Computed values

Calculations on 4H-Ge (P63/mmc) (-2% biaxial strain in the (0001) plane) with HSE06 yield a calculated direct gap Eg,dir of 0.742 eV. Calculations on Ni6WO12 (R-3, rhombohedral) with PBE+U yield a formation energy of -1.09 eV/atom. Calculations on SrCo2Ge2 (I4/mmm, tetragonal) with PBEsol yield a D(E) averaged from about 0.2 eV below to about 0.2 eV above EF of 0.460 states/eV per atom, an isotropically averaged Drude plasma energy of 3.489 eV, a ħω_p,ab of 3.101 eV, a c-axis Drude plasma frequency of 4.156 eV, a ρ0λ averaged over transport directions of 19.17 10⁻¹⁶ Ω m² and a resistivity–mean free path product in the basal plane of 21.05 10⁻¹⁶ Ω m². With rev-vdW-DF2, we obtain for SrIn2SbP (P63mc, hexagonal) (+1% uniaxial deformation along [0001]) an energy relative to the unstrained structure of 0.596 meV per atom and a uniaxial stress (tension positive) of 0.633 GPa. With PBEsol, we obtain for wurtzite beryllium oxide (P63mc, hexagonal) (biaxially strained by -1% in the (0001) plane) a (0001) out-of-plane strain of 0.371 %. Calculations on orthorhombic bismuth chromite with PBE+U yield a mean atomic volume of 12.1 Å3/atom. Measurements on BiCrO3 (C2/c) find a volume of 11.77 Å³/atom (80 K, diffraction). Calculations on CoPt2NiSi4 (Pm, monoclinic) with LDA yield a mean atomic volume of 13.0 Å3/atom. With rVV10, we obtain for orthorhombic SiS2 (Ibam) a calculated direct gap Eg,dir of 2.780 eV.